Crystal; Symmetry; System; Method; Remark; Result; measured
Ca2SO; Pmma; -; r2SCAN; doubtful; harmonic average of the effective mass of holes over crystal directions 0.452 mₑ; -
alpha-silver gallium oxide; R-3m; -; BLYP; -; V/N 13 Å³ per atom; AgGaO2 (Pna21): volume = 13.59 Å³/atom (293 K, diffraction)
CV2; P-3m1; +2% biaxial strain in the (11-20) plane; r2SCAN; -; V/N 11 Å³ per atom; unstrained CV2 (Pbcn): volume = 10.99 Å³/atom (diffraction)
Cd2HgZnTe4; Cm; -; WC; -; harmonic average of the effective mass of holes over crystal directions 0.094 mₑ; -